Within Boltzmann equation in PET-MAD, on a structure that the potential relaxed and DFT didn't, lanthanum yttriate (LaYO3) (#161) (temperature: 300) is found to have an average phonon thermal conductivity at room temperature from Boltzmann transport with an ML potential of 7.36 W/mK, a κph at room temperature along the most thermally conductive direction, from the BTE using a machine learning potential (MLP) of 7.54 W/mK, a lowest directional lattice thermal conductivity at room temperature from the Boltzmann transport equation with a machine-learning interatomic potential of 6.99 W/mK, a max/min LTC anisotropy at room temperature (MLIP-BTE) of 1.08, an average lattice thermal conductivity without isotope scattering at room temperature from the Boltzmann transport equation with a machine-learned interatomic potential of 7.36 W/mK and a mean relative phonon linewidth at room temperature (BTE, machine-learning potential) of 2.3 %.
Within r2SCAN+rVV10, Hf1 Ni1 S2 (#164) is found to have a heat of formation of -1.26 eV/atom.
Al1 Na1 O4 Si1 (#33) was studied in r2SCAN+rVV10, where its lowest optical phonon frequency ω_opt(Γ) equals 92 1/cm and its highest Γ-point phonon frequency including LO–TO splitting equals 1118 1/cm.
Within GGA-PBE, HfMoSi (F-43m) is found to have a net magnetic moment μ of 0.00 Bohr magnetons per atom.
Within HSE, K2PdTe (Cmcm) is found to have a calculated band gap of 1.48 eV.
H1 N2 W1 (#156) was studied in r²SCAN, where its heat of formation equals -0.34 eV/atom.
As1 Cd2 Sb1 Sr1 (#11) was studied in r2SCAN+rVV10, where its electron DOS mass equals 0.41 mₑ, its smallest principal value of the conduction-band effective mass tensor equals 0.11 mₑ, its maximum directional electron effective mass equals 2.31 mₑ, its CB to CB+1 separation ΔE at the CBM k-point equals 0.59 eV, its hole density-of-states effective mass equals 0.31 mₑ and its smallest principal effective mass of holes equals 0.10 mₑ.
Within HSE, CdZnGe2O6 (P-3) is found to have a calculated smallest direct band-gap energy Eg,dir of 3.71 eV and a calculated density of 6.51 g/cc.
thallium monofluoride-I was studied in r2SCAN+rVV10, where its average volume per atom equals 21.4 Å3/atom. Measurements on it find a volume of 21.91 Å³/atom (diffraction).
SrCdBi2 (I4/mmm) was studied in r2SCAN+rVV10, where its bandwidth of hyperbolic dispersion equals 1.02 eV, its CIELAB chroma C*ab equals 11, its lightness in CIE L*a*b* colour space equals 73, its a* (+ red, − green) equals 0.00, its b* component in CIE L*a*b* color space equals -11 and its lowest plasma energy ħω_p over all polarisations equals 0.84 eV.
Ca1 Ni1 Si2 (#63) was studied in r2SCAN+rVV10, where its charge-current spin polarization Pj (majority spin positive) equals 0.0 %, its root-mean-square Fermi speed ⟨v_F²⟩^(1/2) equals 6.35 10⁵ m/s, its lowest Drude plasma frequency in any crystal direction equals 3.86 eV, its ρλ product equals 13.4 10⁻¹⁶ Ω m², its minimum ρλ over the transport axes equals 10.2 10⁻¹⁶ Ω m² and its ρλ figure of merit along the least favorable axis equals 20.1 10⁻¹⁶ Ω m².
Ba3 Br4 O1 (#38) was studied in r²SCAN, where its heat of formation equals -2.52 eV/atom.
Al1 Pt1 Y1 (#62) was studied in r²SCAN, where its bandwidth of hyperbolic dispersion equals 0.00 eV, its CIELAB chroma C*ab equals 3, its lightness in CIE L*a*b* colour space equals 76, its a* (+ red, − green) equals 3, its b* component in CIE L*a*b* color space equals 1 and its lowest plasma energy ħω_p over all polarisations equals 2.86 eV.
Li6MgBr6Cl2 (Cm) was studied in HSE, where its calculated band gap equals 5.39 eV.
scandium oxyiodide (ScOI) (#12) was studied in r²SCAN, where its electronic part of the relative permittivity (εel) equals 4.69.
Within GGA-PBEsol, ZnWO4·H2O (#2) is found to have a net magnetic moment μ of 0.00 Bohr magnetons per atom.